Computed values

| formula | symmetry | system | observed | method | result |
|---|---|---|---|---|---|
| BaZrO3 | R-3c | (10-10) surface, 6.8 Å film | - | HSE06 hybrid DFT | mean distance to the closest neighbouring atom 2.073 Å; geometric slab thickness excluding atomic radii 6.727 Å; shortest interatomic distance d_min 1.898 Å |
| CdZnSSe | P-4m2 | - | Cd0.5Zn0.5S0.5Se0.5 (wurtzite, P63mc): band gap = 2.43 eV (film, 300 K, optical transmission) | DD-RSH-CAM | theoretical widest DOS gap near the Fermi level E_F 2.399 eV; theoretical energy separation between the highest filled and lowest empty states 2.399 eV |